Calculated properties

With r²SCAN, we obtain for Mo3Si4C7 [R3m, no. 160] a ΔEf of 0.06 eV per atom.

Calculations on Ba2MgS2Br2 [I4/mmm] (+2.4% biaxial strain in the (001) plane) with MS-PBEl yield an E_strained − E_unstrained of 7.824 meV/atom and an avg. in-plane stress (+ = tension) of 1.709 GPa.

With r2SCAN+rVV10+SOC, we obtain for Pd6SbTe2 [I4mm, no. 107] a ΔEf of -0.36 eV per atom.

Calculations on Cu3Au5 [I4mm, no. 107] with PET-MAD-S 1.6 (machine-learned potential) yield a lowest zone-center optical phonon frequency (negative if imaginary) of 56.65 cm-1.

Calculations on NiPt2Ta [I4/mmm, no. 139] (+1% uniaxial strain along [001]) with BEEF-vdW yield a mean atomic volume of 15.0 A^3/atom.

With rev-vdW-DF2, we obtain for Se3Te2 [Cc, no. 9] (+3.6% biaxial strain in the (001) plane) a mean atomic volume of 36.7 A^3/atom.

Calculations on Ce4PdPtN4 [Cmmm] with PET-OMat-S (machine-learned potential) yield a lowest zone-center optical phonon frequency (negative if imaginary) of 69.66 cm-1.

Calculations on ZrVS3Se [Pm] with BEEF-vdW yield a magnetization M of 0.17 μB per atom.

With GGA-PBEsol, we obtain for CoSrSb [P63/mmc, no. 194] a lowest zone-center optical phonon frequency (negative if imaginary) of 62.64 cm-1.

Calculations on UCsF6 [R-3, no. 148] with GGA-PBEsol yield a Hill-averaged shear modulus GH of 5.65 GPa, a VRH Young's modulus of 14.08 GPa, a c11 of 22.56 GPa, a c12 of 5.53 GPa, a c13 of 2.14 GPa and a c33 of 19.02 GPa.

Calculations on ZnNi3S4 [P-43m] with MACE-MPA-0 (machine-learned potential) yield a longitudinal wave speed cL in a polycrystal of 3.606 km s⁻¹, a transverse elastic wave velocity in the polycrystal of 1.782 km s⁻¹ and a ΘD (elastic) of 229.2 K.

Calculations on Bi2CuAgO4 [P-6m2] with MACE-MPA-0 (machine-learned potential) (remark: without LO-TO splitting) yield an ω_max(Γ) of 587 cm-1.

With HSE, we obtain for KCs2HTe2O8 [C2/m, no. 12] a calculated Eg^dir of 4.846 eV.

Calculations on C14H24N2NiO15P4 [C2/c, no. 15] (+2% biaxial strain in the (001) plane) with SCAN+rVV10 yield a magnetization M of 0.03 μB per atom.

Calculations on NbHf2Te6 [P-31m, no. 162] (P-31m order with 33% unlike pairs) with rev-vdW-DF2 yield a ΔEf of -0.67 eV per atom.

Calculations on TiCoGe [P-62m] (-0.8% uniaxial strain along [0001]) with SevenNet-0 (machine-learned potential) yield an E_strained − E_unstrained of 0.208 meV/atom and an axial stress under uniaxial loading (tensile positive) of -0.600 GPa.

Calculations on Sn8Co4Mg4CaSr2Ba [I4/mmm, no. 139] with GGA-PBEsol (remark: without LO-TO splitting) yield an ω_max(Γ) of 357 cm-1.

Calculations on Ta2Se5 [Pmmn, no. 59] (-1% biaxial strain in the (001) plane) with PET-MAD-S 1.6+D3(BJ) (machine-learned potential) yield an E_strained − E_unstrained of 1.534 meV/atom and an avg. in-plane stress (+ = tension) of -0.748 GPa.

Measurements on CdGeAs2 (I-42d) at ambient pressure find a band gap of 0.53 eV. With evGW@r2SCAN, we obtain for chalcopyrite CdGeAs2 [I-42d, no. 122] (at 0.5 GPa) a calculated Eg^dir of 0.534 eV.

Calculations on Al4InN5 [Imm2, no. 44] with PET-OMAD-S (machine-learned potential) yield a K0 of 180 GPa.

With r2SCAN+D4, we obtain for C28H12F4N4O2S2 [P-1] (at 4 GPa) a calculated Eg^dir of 0.416 eV.

With PET-OMat-S (machine-learned potential), we obtain for Ni2Co3Fe [Amm2, no. 38] a lowest zone-center optical phonon frequency (negative if imaginary) of 120.4 cm-1.

With MS0, we obtain for AuSbO2 [R-3m, no. 166] (on the lattice of InSbO2) an average DOS within approximately ±0.2 eV of the Fermi level of 0.909 states/eV per atom and a mean Fermi velocity ⟨vF⟩ of 3.328 10⁵ m/s.

Calculations on Cs2PdH6 [Fm-3m] (on the lattice of Rb2PdH6) with HSE yield a calculated bandgap energy of 4.23 eV.

With GGA-PBEsol, we obtain for SnY4GeSe2 [P2/m, no. 10] an average DOS within approximately ±0.2 eV of the Fermi level of 0.282 states/eV per atom.

Calculations on zircon-type LuVO4 [I41/amd] with GGA-PBEsol yield an average electron effective mass of 1.09 m0.

Calculations on Ni2WTaHf2Si6 [Cm, no. 8] with MS0 (remark: doubtful: it includes the strain energy of another functional's geometry) yield a ΔEf of -0.25 eV per atom.

As measured, WSSe (R3m) has an optical gap of 1.84 eV (film, 1 layer, photoluminescence band centre). Calculations on WSSe [P3m1] with N12-SX yield a calculated bandgap energy of 1.13 eV.

With r²SCAN, we obtain for Cd2GeO4 [Pbam, no. 55] (on the lattice of Cd2SnO4) a Hill-averaged shear modulus GH of 39.81 GPa, a VRH Young's modulus of 105.9 GPa, a Poisson's ratio (Voigt–Reuss–Hill average) of 0.330, a longitudinal wave speed cL in a polycrystal of 4.843 km s⁻¹ and a transverse elastic wave velocity in the polycrystal of 2.439 km s⁻¹.

Calculations on RuV7 [Im-3m, no. 229] with MACE-MPA-0 (machine-learned potential) yield a lowest zone-center optical phonon frequency (negative if imaginary) of 166.8 cm-1.

Calculations on TiZrHf2N4 [C2/m, no. 12] (+1% uniaxial strain along [100]) with r²SCAN yield a mean atomic volume of 11.3 A^3/atom.

With GGA-PBEsol, we obtain for ReNb8 [I4/mmm, no. 139] (at 12 GPa) a mean atomic volume of 16.2 A^3/atom.